| Crystal | Space group | System | Method | Remark | Result | experiment |
|---|---|---|---|---|---|---|
| tetragonal Ni4Mo | I4/m | - | DFT-HSE06 | - | elastic tensor component C33 324.2 GPa; elastic tensor component C44 132.3 GPa; ν (Hill average) 0.331; longitudinal wave velocity of the polycrystalline aggregate 6.151 km/s; polycrystalline shear wave velocity 3.094 km/s; Debye characteristic temperature from elastic data 461.1 K | - |
| LaHfSbO6 | P312 | - | DFT-r2SCAN | - | elastic tensor component C33 155.2 GPa; elastic tensor component C44 58.61 GPa; ν (Hill average) 0.319; longitudinal wave velocity of the polycrystalline aggregate 5.639 km/s; polycrystalline shear wave velocity 2.905 km/s; Debye characteristic temperature from elastic data 398.6 K | - |
| Ta5Mo3 | P4/mmm | - | DFT-PBEsol | doubtful: it relaxed to a cell whose proportions differ from the given one's by over 8% | elastic tensor component C33 363.3 GPa; elastic tensor component C44 43.15 GPa; max. Γ phonon freq. (computed cell) 236.2 cm^-1; ν (Hill average) 0.374; longitudinal wave velocity of the polycrystalline aggregate 4.625 km/s; polycrystalline shear wave velocity 2.071 km/s | - |
| 2H-GaSb | - | - | DFT-r2SCAN | - | elastic tensor component C33 123.1 GPa; elastic tensor component C44 27.84 GPa; ν (Hill average) 0.244; empirical Vickers hardness estimate 5.005 GPa; longitudinal wave velocity of the polycrystalline aggregate 4.214 km/s; polycrystalline shear wave velocity 2.451 km/s | GaSb (F-43m): Poisson's ratio = 0.248 (isotropic average of measured elastic constants), microindentation hardness = 4.48 GPa, longitudinal speed of sound = 4.26 km/s (298 K), transverse speed of sound = 2.52 km/s |
| tetragonal Ag2Sc3 | I4/mmm | - | DFT-HSE06 | - | elastic tensor component C33 115.2 GPa; elastic tensor component C44 45.45 GPa; ν (Hill average) 0.274; longitudinal wave velocity of the polycrystalline aggregate 4.785 km/s; polycrystalline shear wave velocity 2.671 km/s; Debye characteristic temperature from elastic data 318.6 K | - |
| Zn5SeTe4 | I-4m2 | - | DFT-HSE06 | - | elastic tensor component C33 70.96 GPa; elastic tensor component C44 33.03 GPa; ν (Hill average) 0.285; longitudinal wave velocity of the polycrystalline aggregate 3.901 km/s; polycrystalline shear wave velocity 2.137 km/s; Debye characteristic temperature from elastic data 234.2 K | - |
| hexagonal LiSrP | P63/mmc | at the lattice parameters of SrLiAs | WC | - | elastic tensor component C33 61.62 GPa; elastic tensor component C44 34.77 GPa; ν (Hill average) 0.146; longitudinal wave velocity of the polycrystalline aggregate 5.190 km/s; polycrystalline shear wave velocity 3.342 km/s; Debye characteristic temperature from elastic data 382.4 K | - |
| tetragonal PbCu7 | I4/mmm | - | HISS | doubtful: it relaxed to a cell whose proportions differ from the given one's by over 8% | elastic tensor component C33 107.1 GPa; elastic tensor component C44 58.38 GPa; ν (Hill average) 0.417; longitudinal wave velocity of the polycrystalline aggregate 3.630 km/s; polycrystalline shear wave velocity 1.373 km/s; Debye characteristic temperature from elastic data 194.1 K | - |